MnNiAl₂ in P-3m1; DFT-r2SCAN; total magnetic moment per atom: 0.00 Bohr magnetons per atom; vs lab value: Ni0.5Mn0.5Al (alloy, Pm-3m): saturation moment per atom 0.385 μB (4 K, vibrating sample magnetometry)
C40 niobium digermanide; the RPA on formation and cohesion (on r2SCAN's orbitals); random-phase-approximation (RPA) formation energy: -0.36 eV per atom; RPA atomization energy per atom: 5.26 eV per atom; vs lab value: formation enthalpy -87.1 kJ/mol, or -0.301 eV/atom (hexagonal, 298 K, derived from disproportionation temperature and thermodynamic data)